Calculated properties

RbSiTe₂ [I4/mcm, No. 140] | DFT-HSE06 | computed E_g: 0.00 eV
AgPd₅AlGa [I4mm, No. 107] | SCAN (remark: doubtful: it includes the strain energy of another functional's geometry) | formation energy per atom: -0.57 eV atom⁻¹
CaPdO₃ [P6₃/mmc, No. 194] | DFT-HSE06 | computed minimum direct energy gap: 3.468 eV | harmonic average of the effective mass of holes over crystal directions: 2.098 m_e
TaPt [Pm3̄m, No. 221] | DFT (LDA) (remark: without LO-TO splitting) | ω_max(Γ): 39 cm⁻¹
Co2Ga2Sn [P-3m1] | PET-OMat-S (machine-learned potential) | lowest q = 0 optical phonon frequency ν_opt (minus sign if imaginary): 106.8 cm⁻¹
orthorhombic BeSiN₂ [Pna2₁, No. 33], +1.5% biaxial strain in the (001) plane | PET-OMAD-S (machine-learned potential) | volume per atom: 8.6 Å³/atom; vs measured: unstrained BeSiN2 (Pna21): volume = 8.36 Å³/atom (diffraction)
MgGa₂Te₄ [Ama2, No. 40] | DFT-r2SCAN | harmonic average of the effective mass of holes over crystal directions: 0.588 m_e | median photon energy of the optical transitions: 4.365 eV | energy difference ΔE with respect to the I4̄2m ordered configuration: 10.84 meV atom⁻¹
Hf₃Cr₂In₃ [Immm, No. 71], spins alternating (110) planes | DFT-r2SCAN | net magnetization: 0.00 μB per atom
Zr₄S₂Se₅Te [P3m1, No. 156] | MS-B86bl | density of states N(E) averaged over approximately E_F ± 0.4 eV: 0.210 states/eV per atom
Fe4InGaN2 [P-6m2] | RPA@PBEsol (remark: doubtful: it includes the strain energy of another functional's geometry) | formation energy per atom: 0.11 eV atom⁻¹
BaSrTi₂Sn₄O₁₂ [I4mm, No. 107], -1% biaxial strain in the (001) plane | M06-2X | computed minimum direct energy gap: 6.695 eV
Ga₂SbAs [P1, No. 1], Cm order with 58% unlike pairs | DFT-r2SCAN | mass per unit volume: 5.421 g/cm3 | average nearest-neighbor distance: 2.514 Å
Fe₅Si [P6̄2m, No. 189] | OFR2 | volume per atom: 10.3 Å³/atom
kesterite Cu₂ZnGeS₄, -1% uniaxial strain along [110] | DFT-HSE06 | strong-absorption edge at α = 10 × 10⁴ cm⁻¹: 2.671 eV | reflectance (589 nm): 25.63 % | refractive index at 589 nm: 3.045 | imaginary part of the refractive index at 589 nm: 0.122 | refractive index at 193 nm: 2.511 | imaginary part of the refractive index at 193 nm: 1.318; vs measured: unstrained Cu2ZnGeS4 (I-4): refractive index = 2.65 (at 886 nm, variable-angle spectroscopic ellipsometry)
Hf₄ZrSe₁₀, freestanding sheet | DFT-HSE06 | computed E_g: 1.37 eV
Ti₆Ge₂Pt [P6̄2m, No. 189] | DFT-r2SCAN | mass per unit volume: 7.051 g/cm3 | average nearest-neighbor distance: 2.631 Å | lattice constant a: 7.190 Å | unit-cell parameter c: 3.301 Å | average Pt-site bond length (9 nearest neighbors): 2.666 Å
Pd₂NiIn [P4/mmm, No. 123] | MACE-MPA-0 (machine-learned potential) | volume per atom: 15.5 Å³/atom
Hf₂Co₆B [Fm3̄m, No. 225] | r2SCAN-L | density of states N(E) averaged over approximately E_F ± 0.2 eV: 0.376 states/eV per atom | spin polarization near the Fermi level: -69.51 % | maximum local spin moment: 0.593 μ_B
VCo₂Ge [Fm3̄m, No. 225] | DFT-r2SCAN | net magnetization: 0.75 μB per atom
Ni₂MnFe [Pmm2, No. 25] | HSE12 | net magnetization: 2.05 μB per atom
Hf₂MoCo₆Al₃ [P4/mmm, No. 123] | BEEF-vdW | density of states N(E) averaged over approximately E_F ± 0.4 eV: 0.620 states/eV per atom | spin polarization near the Fermi level: 6.23 % | maximum local spin moment: 1.228 μ_B
MoP₂ [P6/mmm, No. 191] | MS-PBEl | density of states N(E) averaged over approximately E_F ± 0.2 eV: 0.604 states/eV per atom
Au2Pt7 [P-31m] | r2SCAN+SOC | computed E_g: 0.00 eV
ReNiSn [F4̄3m, No. 216], on the lattice of MnNiSn | DFT-PBEsol | C12: 161.1 GPa | C44: 52.38 GPa | maximum local spin moment: 1.558 μ_B | Poisson's ratio (Voigt–Reuss–Hill average): 0.373 | longitudinal sound velocity v_l (polycrystalline): 4.718 km/s | polycrystalline transverse sound velocity: 2.122 km/s
Fe₂Te₃ [R3̄, No. 148] | DFT-HSE06 | density of states N(E) averaged over approximately E_F ± 0.2 eV: 0.306 states/eV per atom | spin polarization near the Fermi level: 33.81 % | maximum local spin moment: 2.839 μ_B
Ti2NbAl [P4/mmm] | mBEEF | density of states N(E) averaged over approximately E_F ± 0.2 eV: 0.999 states/eV per atom | mean Fermi speed: 3.539 10⁵ m/s
Hf₃Ti₃Ru₄Ir₂ [P4/mmm, No. 123] | DFT-r2SCAN | formation energy per atom: -0.84 eV atom⁻¹
Na₂HgMnCl₆ [R3, No. 146], no spin | DFT-r2SCAN | lattice constant a: 6.708 Å | unit-cell parameter c: 17.30 Å | mass per unit volume: 3.799 g/cm3 | average nearest-neighbor distance: 2.451 Å
Mg₂PbZnSe₄ [Pm, No. 6] | DFT-r2SCAN | median photon energy of the optical transitions: 5.141 eV
Cu₄PdSn [C2, No. 5] | HSE12s | computed E_g: 0.00 eV
Pd5AuSb3 [P63/mcm], at 2.5 GPa | PET-OMat-S (machine-learned potential) | volume per atom: 17.9 Å³/atom
MnMoO₄ [C2/c, No. 15] | rVV10 (remark: not the ground state; doubtful) | harmonic average of the effective mass of holes over crystal directions: 1.503 m_e